Simulation summary

Compound  Space group  Functional  Remark  Result  experiment
CdAsP  I212121, No. 24  DFT-HSE06  -  volume per atom 23.9 A^3/atom  -
lanthanum molybdenum gallium carbide (LaMo2Ga2C)  P4/mmm, No. 123  DFT (LDA)  doubtful: it includes the strain energy of another functional's geometry  heat of formation -0.37 eV per atom  -
L21 Co2FeAl  -  DFT-r2SCAN  without LO-TO splitting  highest-frequency Γ mode without LO–TO splitting 362 cm-1  -
NaInO2  R-3m  DFT-PBEsol  -  unit-cell parameter a 3.245 Å; unit cell dimension c 16.39 Å; density 5.659 g/cm^3; average nearest-neighbour interatomic distance 2.267 Å  a = 3.235 Å (rhombohedral delafossite, hexagonal setting)